Simulation summary

Al2AsPO8 (I-4) / PBEsol / volume: 16.1 Å³/atom
rock salt ScN (Fm-3m) / PBEsol / volume: 11.1 Å³/atom; vs experiment: volume 11.39 Å³/atom (diffraction)
Ti2PbSrO6 (I4mm), uniaxial strain ε = -1.5% along [001] / PBEsol / volume: 12.0 Å³/atom
SiC3 (P-4m2), under biaxial strain of +3% in the (001) plane / Tersoff (force field) / volume: 9.2 Å³/atom
Al2GaP3 (P3m1) / PBE+D3 / volume: 20.5 Å³/atom
ZrS2 (P21/c) / GFN1-xTB (tight binding) / volume: 21.1 Å³/atom
Cu2SnGeO4 (Cm) / rev-vdW-DF2 / volume: 15.4 Å³/atom
ZrHf2Se6 (P-3m1), under biaxial strain of -0.8% in the (0001) plane / rev-vdW-DF2 / volume: 25.1 Å³/atom
PbMgS2 (R3m) / r²SCAN+rVV10 / volume: 27.8 Å³/atom
VTaLi2N4 (C2/m) / LDA / volume: 9.2 Å³/atom
GeSi13 (R3) / SCAN / volume: 20.2 Å³/atom
WSSe (Cm), under biaxial strain of -1.6% in the (100) plane / PBE+D3(BJ) / volume: 18.2 Å³/atom
Pt2SrPbO6 (P-6m2) / PBEsol / volume: 14.0 Å³/atom
BaHfH6 (C2/m) / RPBE / volume: 10.3 Å³/atom
delta-WN / PBEsol / volume: 10.1 Å³/atom; vs experiment: volume 10.23 Å³/atom (diffraction)
ZnCd3S2Se2 (R3m), under biaxial strain of -1.5% in the (11-20) plane / PBEsol / volume: 24.6 Å³/atom
Co2RhRu (P2/m) / PBEsol / volume: 12.4 Å³/atom
NaK2SbCl6 (Fm-3m) / RPBE / volume: 33.6 Å³/atom
spinel Rh2MnO4, under biaxial strain of -2.4% in the (001) plane / CHGNet 0.3.0 (machine-learned potential) / volume: 11.8 Å³/atom
AlIn5P6 (Pm) / PBE / volume: 25.4 Å³/atom
SiGe15 (P3m1), under biaxial strain of +1% in the (0001) plane / Tersoff (force field) / volume: 22.8 Å³/atom
Pd3La7 (P63mc) / PBE / volume: 30.9 Å³/atom
InCuBr4 (P2/m) / LDA / volume: 25.1 Å³/atom
Mn2CoNi (P4/mmm) / MEAM (force field) (remark: doubtful: it relaxed to a cell whose proportions differ from the given one's by over 8%) / volume: 11.5 Å³/atom
trigonal ZrLi2F6, under biaxial strain of -0.5% in the (0001) plane / PBEsol / volume: 11.0 Å³/atom; vs experiment: unstrained ZrLi2F6 (P-31m): volume 11.12 Å³/atom (diffraction)
Ga7P3Sb4 (R3m) / PW91 / volume: 26.4 Å³/atom
thortveitite-type In2Ge2O7 (C2/m), pressurized to 7.5 GPa / revPBE+D3(BJ) / volume: 12.6 Å³/atom; vs experiment: In2Ge2O7 (C2/m) at ambient pressure: volume 12.54 Å³/atom (diffraction)
InCuCs2I6 (Fm-3m), pressurized to 2 GPa / PBE / volume: 37.7 Å³/atom
Ta2NbSi6 (C2/m) / PET-MAD-S 1.6 (machine-learned potential) / volume: 14.4 Å³/atom
Al2GaInO6 (Cm) / SevenNet-0+D3(BJ) (machine-learned potential) / volume: 10.9 Å³/atom
delta′-NbN, under biaxial strain of +3% in the (0001) plane / rSCAN / volume: 11.3 Å³/atom; vs experiment: unstrained NbN (P63/mmc): volume 10.55 Å³/atom (diffraction)
WTaSi2C4 (P3m1), under biaxial strain of -1.6% in the (0001) plane / PET-OMat-S (machine-learned potential) / volume: 11.8 Å³/atom